Simulation summary

PET-OMat-S (machine-learned potential) gives VMnIrRh (Pmmm, orthorhombic) a V/N of 13.4 Å³/atom.
DFT (PBEsol) predicts that Ti₅Pb₃ (P6₃/mcm, hexagonal) (on the lattice of Ti5Sn3) has a computed energy band gap of 0.00 eV.
N12 gives Ti₄Se₇Te (P3m1, trigonal) (remark: doubtful: it includes the strain energy of another functional's geometry) a ΔE_f of -1.00 eV/atom.
vdW-DF3-opt1 gives TaNb₂Ni₂Al₇ (Cm, monoclinic) a computed energy band gap of 0.00 eV.
PET-OMAD-S (machine-learned potential) predicts that Pt₆GeSi₂ (Cmmm, orthorhombic) has a V/N of 15.6 Å³/atom.
HSE12s predicts that PdAuAl₂ (P3̄m1, trigonal) has a density of states within about 0.2 eV of the Fermi energy of 0.359 states/eV per atom and an average Fermi velocity of 10.88 10⁵ m/s.
HSE06 hybrid DFT predicts that NbPt₆Sn (P4/mmm, tetragonal) (remark: without LO-TO splitting) has a highest optical phonon frequency at Γ of 210 cm^-1.
DFT (PBEsol) predicts that TiO₂ (P6₃/mmc, hexagonal) has a V/N of 24.2 Å³/atom. In the lab, TiO2 (P42/mnm) shows a volume of 10.39 Å³/atom (diffraction).
SevenNet-0 (machine-learned potential) predicts that Ta2Ag9Ni (P4/mmm) (on the lattice of Ta2Pt9Ni) has a B_0 of 212 GPa.
rev-vdW-DF2 predicts that NaSn₂As₂ (R3̄m, rhombohedral) (-0.75% uniaxial strain along [1-100]) has a density of states within about 0.2 eV of the Fermi energy of 0.330 states/eV per atom.
optB88-vdW predicts that CH8N4O4Se (P-1) has an effective mass of electrons of 1.00 m0.
DFT (PBEsol) gives HfTaMn₂ (Cmmm, orthorhombic) a V/N of 14.4 Å³/atom.
r2SCAN meta-GGA gives Hf3ZrO8 (R-3m) (at 10 GPa) an effective mass of electrons of 1.15 m0.
SevenNet-0 (machine-learned potential) gives La₅Sn₂O₁₂ (C2/m, monoclinic) a B_0 of 122 GPa.
MACE-MPA-0 (machine-learned potential) gives Ni₂RuAl₄ (R3m, rhombohedral) a V/N of 13.8 Å³/atom.
DFT (PBEsol) gives Hf₂Ge (I4/mcm, tetragonal) (+0.8% biaxial strain in the (110) plane) a V/N of 19.0 Å³/atom.
r2SCAN meta-GGA gives Hf₆CSb (R3̄, rhombohedral) a volumetric mass density of 12.48 g cm⁻³, an average nearest-neighbor distance ⟨d_NN⟩ of 2.349 Å, a cell length a of 8.584 Å, a cell parameter along the c axis of 7.534 Å and an average distance from the Hf site to the atoms in its nearest-neighbour shell of 2.244 Å.
PBEsol+DMFT predicts that Mn₂C (P6₃/mmc, hexagonal) (on the lattice of Mn2N) has a largest long-lived d-shell local moment in the paramagnetic state of 0.129 Bohr magnetons, a largest instantaneous d-shell magnetic moment of 1.927 Bohr magnetons and a m*/m_band of 1.337.
MS0 gives InTi₂C (R3̄m, rhombohedral) a computed energy band gap of 0.00 eV. Experimentally, InTi2C (P63/mmc) has a band gap of 0 eV (a metal, no gap).
TASK gives Al₂SeS (Cm, monoclinic) (remark: doubtful) an effective mass of electrons of 0.53 m0.
EAM (force field) predicts that Ta₃Co₅ (Cmmm, orthorhombic) (remark: doubtful: it relaxed to a cell whose proportions differ from the given one's by over 8%; without LO-TO splitting) has a highest optical phonon frequency at Γ of 275 cm^-1.
DFT (PBEsol) predicts that EuZnSbF (P4/nmm, tetragonal) (+2.25% shear strain between [001] and [100]) has a net spin moment of 1.73 μB/atom.
HSE06 hybrid DFT predicts that HgMg2S2Te (P3m1) (-0.5% uniaxial strain along [0001]) has a computed energy band gap of 0.40 eV.
HSE06 hybrid DFT predicts that MnPdSeS₃ (Cm, monoclinic) (+1.6% uniaxial strain along [010]) has a net spin moment of 0.50 μB/atom.
DFT (PBEsol) gives Zr8Pt4Zn3Hg (Immm) a V/N of 18.1 Å³/atom.
DFT (PBEsol) gives ZnRhSi2 (P4/nmm) (remark: without LO-TO splitting) a highest optical phonon frequency at Γ of 457 cm^-1.
PET-OMat-S (machine-learned potential) gives LaPt₂Ni (P4/mmm, tetragonal) (remark: without LO-TO splitting) a highest optical phonon frequency at Γ of 165 cm^-1.
r2SCAN meta-GGA predicts that ZrPt₅Ag₂ (I4/mmm, tetragonal) has a density of states within about 0.2 eV of the Fermi energy of 0.589 states/eV per atom, a Voigt–Reuss–Hill shear modulus of 66.95 GPa, an isotropic Young's modulus in the Voigt–Reuss–Hill (VRH) scheme of 179.8 GPa, a C11 of 265.4 GPa, a C12 of 156.4 GPa and a C13 of 160.5 GPa.
LAK gives AgCu3S2 (R-3m) (remark: doubtful: it includes the strain energy of another functional's geometry) a ΔE_f of -0.09 eV/atom.
MS-B86bl gives InZrN₂ (Imma, orthorhombic) a density of states within about 0.4 eV of the Fermi energy of 0.281 states/eV per atom.
PBE0-1/3 predicts that Cd₅ZnSSe₅ (P3m1, trigonal) has a computed minimum direct energy gap of 2.794 eV.
DFT-LDA gives Ni₄Cd₃Al (I4/mmm, tetragonal) a ΔE_f of -0.11 eV/atom.